Calculated properties

MACE-MPA-0 (machine-learned potential) run on AlGa2P2As [P3m1] finished: ΔH_f = -0.5 eV atom⁻¹
optB88-vdW run on ZrCl4 [P2/c] (remark: doubtful) finished: harmonic mean of the directional hole effective masses = 1.741 m_e
PBE run on FePb3N3 [P63/m] finished: electronic density of states near the Fermi level (within about 0.4 eV) = 0.603 states/eV per atom
PBEsol run on NiMnF4 [Cmmm], (001)-plane biaxial strain: +2% finished: longest Ni bond length in the first coordination shell = 2.030 Å, strain along the (001) plane normal = -1.858 %
r2SCAN run on Sn2CGe [R3m] (remark: doubtful) finished: mean carrier speed at the Fermi energy = 4.432 10⁵ m/s
PBEsol run on MnFe2PtB2 [Cmm2] finished: net magnetic moment μ = 0.9 μB per atom
PBEsol run on NbMnSi [P-62m] finished: cell volume per atom = 13 A^3/atom; vs measured: volume 14.07 Å³/atom (diffraction)
MEAM (force field) run on Co2FeMn [P4/mmm] finished: C44 = 122.9 GPa, VRH Poisson's ratio = 0.367
LDA run on In4Se3S [Pm-3m], -1.5% uniaxial strain along [111] (remark: without LO-TO splitting) finished: maximum zone-center phonon frequency (no LO-TO splitting) = 165 cm-1
MACE-MPA-0 (machine-learned potential) run on layered CoLiO2 [R-3m] finished: G_VRH = 62.14 GPa, E_VRH = 163.2 GPa, C11 = 290.5 GPa, C12 = 114.4 GPa, C13 = 70.36 GPa, C33 = 235.9 GPa; vs measured: shear modulus 80 GPa (pulse-echo ultrasound), Young's modulus 198 GPa (pulse-echo ultrasound)
PBEsol run on CrSb2 [Pnn2], -3.6% uniaxial strain along [010] finished: a-axis length = 6.044 Å, b-axis lattice constant = 6.556 Å, c = 3.257 Å, density ρ = 7.606 g/cc, average nearest-neighbor distance ⟨d_NN⟩ = 2.641 Å, shortest Cr nearest-neighbour distance = 2.641 Å; vs measured: unstrained CrSb2 (loellingite, Pnnm): density 7.25 g/cm³ (80 K)
HSE06 run on argutite (GeO2), (001)-plane biaxial strain: +0.5% finished: calculated minimum direct band gap = 3.128 eV; vs measured: unstrained GeO2 (rutile, P42/mnm): band gap 4.68 eV (10 K, optical absorption)